Rb2SbCl6 (Fm-3m)
functional: DFT-PBEsol
volume: 28.4 A^3/atom
observed: volume 28.96 Å³/atom (293 K, diffraction)

α-LiSiNO, (100) face, slab thickness = 13.0 Å
functional: HSE06@PBE
ionization potential: 7.03 eV

Cd3ZnTe2Se2 (No. 38)
functional: Stillinger-Weber (force field)
volume: 29.3 A^3/atom

Cu, (111) face, slab thickness = 22.6 Å
functional: MACE-MPA-0 (machine-learned potential)
surface formation energy: 1.23 J/m2
observed: Cu (Fm-3m): mean surface energy 1.75 J/m² (in ultra high vacuum or helium)

TaCu (No. 166), (10-10) face, slab thickness = 4.8 Å
functional: DFT-PBEsol
E_vac − E_F: 4.32 eV

Al7P2As5 (No. 160), neutral phosphorus vacancy (site 1 of 2), supercell of 56 atoms
functional: HSEsol
theoretical HOMO-LUMO energy gap ΔE_HL: 0.000 eV

SnGeS2Se2 (No. 6), 2D slab, 1-layer-thick film
functional: DFT (r2SCAN)
remark: doubtful
conduction band minimum below the vacuum level: 5.74 eV

GaAl2Sb3 (No. 44), (100) face, slab thickness = 8.7 Å
functional: revPBE+D3
remark: doubtful: it includes the strain energy of another functional's geometry
surface formation energy: 0.73 J/m2

CoNiSi4 (No. 166), cobalt-site platinum, 1/4 substitution
functional: DFT-PBEsol
remark: doubtful: it includes the strain energy of another functional's geometry
substitutional energy: 0.70 eV

SnGeO4 (No. 65), (010) face, slab thickness = 10.0 Å
functional: DFT-PBE
mean nearest-neighbor separation: 1.956 Å
slab thickness between the outermost nuclei: 9.119 Å
shortest nearest-neighbor distance: 1.869 Å

HfNi4As2, film, in (001) orientation,, ca. 8 Å thick, in the ordered crystal's own setting, outermost Ni sites occupied by Fe
functional: revPBE
density of states N(E) averaged over approximately E_F ± 0.2 eV: 0.940 states/eV per atom
spin polarisation in the vicinity of the Fermi level: -61.56 %
maximum local spin moment: 2.688 Bohr magnetons

CdZnTe2 (No. 156), cadmium-site indium (site 2 of 3), 16.7% In doping
functional: DFT-PBE
remark: doubtful
net spin magnetisation per cell: 0.108 Bohr magnetons
maximum local spin moment: 0.018 Bohr magnetons